DFT results

BaIBr (F4̄3m, #216) / DD-RSH-CAM+SOC / calculated band-gap energy 6.34 eV; vs experimental value: BaIBr (Pnma): optical gap = 5.3 eV (78 K)
BaZn₄GeSi₂ (P4/mmm, #123) / optB88-vdW / density of states within about 0.2 eV of the Fermi energy 0.236 states/eV per atom